PET-OMat-S (machine-learned potential) gives AlGaSc₂N₄ in P2/m a V/N of 10 Å³/atom.
HSE12s predicts that silicon phosphide (SiP) in R3m has a calculated direct gap E_g,dir of 2.664 eV. When SiP (Cmc21) is measured, the band gap is 1.71 eV.
SevenNet-l3i5 (machine-learned potential) gives CuCo₃Mo₂ in R3̄m a V/N of 12 Å³/atom.
PBEsol gives ZrMoW4 in F-43m a V/N of 17 Å³/atom.
PBEsol gives NaGeP in P3m1 (remark: without LO-TO splitting) a highest Γ-point phonon frequency of 362 1/cm.
SOGGA gives V₂ZrCN₂ in Imm2 a V/N of 10 Å³/atom.
MN15-L predicts that ordered Sr₀.₅Ca₀.₅Te in R3̄m has a calculated direct gap E_g,dir of 2.754 eV.
r²SCAN+D3(BJ)-ATM predicts that barium orthothiophosphate (Ba₃P₂S₈) in R3̄m has an electron effective mass m* of 0.41 m₀.
r2SCAN predicts that In7NAs6 in R3 has a V/N of 26 Å³/atom.
r2SCAN gives CuNa₂RbO₂ in I4/mmm (keeping the CsNa₂CuO₂ lattice) (remark: without LO-TO splitting) a highest Γ-point phonon frequency of 609 1/cm.
HSE06 predicts that TiVSiC₃ in P3m1 has a calculated E_gap of 0.0 eV.
PET-OMAD-S (machine-learned potential) gives TiRb₂Br₂Cl₄ in I4/mmm a V/N of 29 Å³/atom.
HSE06 gives InGa4P2As3 in R3m (at 2 GPa) a calculated E_gap of 1.6 eV.
SevenNet-0 (machine-learned potential) predicts that NaInSnF6 in P312 (+1% biaxial strain in the (0001) plane, other dimensions held) (remark: without LO-TO splitting) has a highest Γ-point phonon frequency of 512 1/cm.
rVV10 predicts that CoC₂N₂S₂ in C2/m (1 GPa) has a largest local magnetic moment (spin contribution) of 0.780 μB. In the lab, CoC2N2S2 (C2/m) at ambient pressure shows an ordered moment of 3.018 μB (for Co, 1.5 K, powder neutron diffraction).
PBEsol gives AlCuNb in P4/nmm (remark: without LO-TO splitting) a highest Γ-point phonon frequency of 289 1/cm.
HSE06 gives rock-salt zinc oxide (uniaxially strained by -1.5% along [001]) a calculated direct gap E_g,dir of 3.733 eV. When unstrained ZnO (P63mc) is measured, the band gap is 3.4 eV (298 K).
GAM predicts that Cd₄HgSTe₄ in R3m (+1.6% equibiaxial strain in (0001)) has a calculated E_gap of 0.0 eV.
PBEsol+DMFT gives RuTa₂CN₂ in Pm a calculated E_gap of 0.0 eV.
HSE06 gives Sc3As2S in Immm (-3% biaxial strain in the (100) plane) (remark: doubtful: the average over energy may be far from the value at the Fermi level itself, and can even change the other way) a DOS within ~0.2 eV of E_F of 0.219 states/eV per atom.
PET-MAD-S 1.6 (machine-learned potential) predicts that Li2HfP2 in P-3m1 has a min. optical phonon freq. at Γ (imag. as negative) of 165.4 1/cm.
HSE06 predicts that InMgCa in I4/mmm has a DOS within ~0.2 eV of E_F of 0.614 states/eV per atom.
HSEsol gives Mn₄Ce₄SiGe₃ in I4mm a V/N of 18 Å³/atom.
HISS predicts that barium metatantalate (BaTa₂O₆) in C2/m has a calculated direct gap E_g,dir of 6.530 eV. In the lab, BaTa2O6 (tetragonal, P4/mbm) shows a band gap of 3.8 eV.